Simulation summary

1. tetragonal Cd4TeSe2S (P-42m, #111): GGA-PBEsol bulk modulus K 51 GPa
2. orthorhombic InAl2 (Cmcm, #63): WC theoretical energy gap 0.0 eV
3. 3C-SiC, -0.75% uniaxial deformation along [110]: PET-MAD-S 1.6+D3(BJ) (machine-learned potential) V/N 10 Å3/atom; vs observed: unstrained SiC (F-43m): volume 10.35 Å³/atom (diffraction)
4. TiRuIr2O8 (Pmmm): GGA-PBE V/N 11 Å3/atom
5. spinel Ni2GeO4, +1.5% biaxial (001) strain at constant perpendicular cell length: r²SCAN (remark: doubtful) strain energy per atom 5.761 meV per atom
6. Hf2ZrSe3Te3 (P3m1): PBE+D3(BJ) bulk modulus K 31 GPa
7. Zr3GeSi2N8 (Pm): PET-OMAD-S (machine-learned potential) bulk modulus K 104 GPa
8. hexagonal Hf3ReS8 (P-6m2, #187): PBE+D3(BJ) V/N 20 Å3/atom
9. tetragonal GeZrSi2O8 (I-4m2, #119): GGA-PBEsol m_e* 0.38 mₑ
10. cubic Pb2SnTiO6 (Fm-3m, #225): DFT-LDA directionally averaged hole effective mass (harmonic mean) 0.490 mₑ
11. rhombohedral GeTe, +1.5% (0001) biaxial strain: GGA-PBE relative change in the (0001) interplanar spacing -1.453 %
12. orthorhombic NbMoAs2 (Pmm2, #25), +3% (010) biaxial strain: GGA-PBEsol maximum first-shell bond length around molybdenum 2.574 Å, relative change in the (010) interplanar spacing -2.350 %
13. monoclinic CdGa2SnSb4 (Cm, #8): GGA-PBEsol V/N 31 Å3/atom
14. Bi2InGaO6 (P-6m2), at 1.5 GPa: HSE06@PBE theoretical energy gap 2.3 eV
15. trigonal ScGe2SbSe5 (P3m1, #156): rev-vdW-DF2 (remark: doubtful) m_e* 0.58 mₑ
16. trigonal TiSnS4 (P3m1, #156), at a pressure of 1.5 GPa: DFT-LDA V/N 19 Å3/atom
17. tetragonal Mg2TiO4 (P4122, #91), -1.5% (001) biaxial strain: DFT-LDA V/N 10 Å3/atom
18. monoclinic GaSb3Te6 (Cm, #8): PBE+D3(BJ) theoretical energy gap 0.0 eV
19. cubic perovskite YRh3B, +4.5% (110) biaxial strain: SevenNet-l3i5 (machine-learned potential) V/N 16 Å3/atom; vs observed: unstrained YRh3B (Pm-3m): volume 14.44 Å³/atom (diffraction)
20. rhombohedral NaBiO3 (R3c, #161), initial symmetry R3c: WC (remark: doubtful: it includes the strain energy of another functional's geometry) ΔE (vs. R-3c phase) -6.43 meV per atom
21. rhombohedral GeSb2S4 (R3m, #160), +1% uniaxial deformation along [0001]: LAK directionally averaged hole effective mass (harmonic mean) 0.677 mₑ
22. trigonal Sn5SiGe6 (P31m, #157), [1-100], [11-20] shear strain component = +1.5%: GGA-PBEsol strain energy per atom 0.696 meV per atom, shearing stress (τ) 0.550 GPa
23. chalcopyrite ZnSnP2: mBJ theoretical direct band gap 1.635 eV; vs observed: band gap 1.66 eV (chalcopyrite, at Γ)
24. rhombohedral WMo6 (R-3, #148): MACE-MPA-0 (machine-learned potential) V/N 16 Å3/atom
25. monoclinic Mg2CdZnO4 (Pm, #6), +2% (001) biaxial strain: SevenNet-l3i5 (machine-learned potential) V/N 14 Å3/atom
26. trigonal HfSi7C8 (P3m1, #156): DFT-LDA V/N 11 Å3/atom
27. trigonal NaAlTe2 (P3m1, #156): SevenNet-0 (machine-learned potential) bulk modulus K 18 GPa
28. orthorhombic Cu6SnSb (Pmm2, #25): BLYP (remark: doubtful: it relaxed to a cell whose proportions differ from the given one's by over 8%) formation energy per atom 0.2 eV atom⁻¹
29. trigonal Mo2SSe2Te (P3m1, #156), at a pressure of 8 GPa: PBE+D3(BJ) V/N 18 Å3/atom
30. monoclinic Sn3PbGe4Si4 (Cm, #8), -1% uniaxial deformation along [010]: GGA-PBEsol theoretical energy gap 0.0 eV
31. TiNi2Zn (Pmmm): optB88-vdW V/N 13 Å3/atom
32. Ba2ZrSnO6 (P4/mmm): HSE theoretical energy gap 3.4 eV; vs observed: BaZr0.5Sn0.5O3 (alloy, Pm-3m): band gap 4.2 eV (UV-vis diffuse reflectance at room temperature)